First-principles data

Task: estimate the PET-OMAD-S (machine-learned potential) result for Ag₂Nb₂SeS₅ (Cm).
Answer: formation energy -0.71 eV/atom

Q: What does BEEF-vdW give for MgNi₂Cu₃ (R3̄m) (remark: doubtful: it includes the strain energy of another functional's geometry)?
A: The formation energy is -0.02 eV/atom.

Task: estimate the DFT-LDA result for calcium metagermanate wollastonite (P1̄) (remark: doubtful: it includes the strain energy of another functional's geometry).
Answer: formation energy -2.60 eV/atom
When CaGeO3 (P-1) is measured, the formation enthalpy is -1280 kJ/mol (298 K, thermochemical tables).

Q: What does GGA-PBEsol give for HfMnIrRh (F4̄3m)?
A: The formation energy is -0.55 eV/atom.

Q: What does DFT-LDA give for NiCuIn₄ (P4/mmm) (remark: doubtful: it includes the strain energy of another functional's geometry)?
A: The formation energy is -0.10 eV/atom.

Task: estimate the GGA-PBEsol result for KRbPt₂F₁₂ (R3̄m).
Answer: formation energy -1.76 eV/atom

Task: estimate the WC result for Ta₂WB₆ (R3̄m).
Answer: formation energy -0.50 eV/atom

Task: estimate the r2SCAN meta-GGA result for Ni₅Pt₄ (I4/mmm) (remark: doubtful: it includes the strain energy of another functional's geometry).
Answer: formation energy -0.09 eV/atom

Task: estimate the MACE-MPA-0 (machine-learned potential) result for LuNiIn (P-62m).
Answer: formation energy -0.51 eV/atom

Q: What does GGA-PBEsol give for Cu₃VSe₃S (R3m)?
A: The formation energy is -0.51 eV/atom.

Q: What does rev-vdW-DF2 give for Y₅Ir₄In (P4/mmm) (remark: doubtful: it includes the strain energy of another functional's geometry)?
A: The formation energy is -0.75 eV/atom.

Task: estimate the optB88-vdW result for TaNb₂As (I4̄) (remark: doubtful: it includes the strain energy of another functional's geometry).
Answer: formation energy -0.31 eV/atom

Task: estimate the r2SCAN meta-GGA result for In₅Sn₂ (C2/m) (remark: doubtful: it includes the strain energy of another functional's geometry).
Answer: formation energy 0.07 eV/atom

Task: estimate the r2SCAN meta-GGA result for Fe2CoPd8 (C2/m) (remark: doubtful: it includes the strain energy of another functional's geometry).
Answer: formation energy -0.12 eV/atom

Q: What does DFT-LDA give for Y2GeMoO8 (I-4)?
A: The formation energy is -3.00 eV/atom.

Task: estimate the PET-OMat-S (machine-learned potential) result for HfZr₃Ti₂Ni₂ (I4mm).
Answer: formation energy -0.19 eV/atom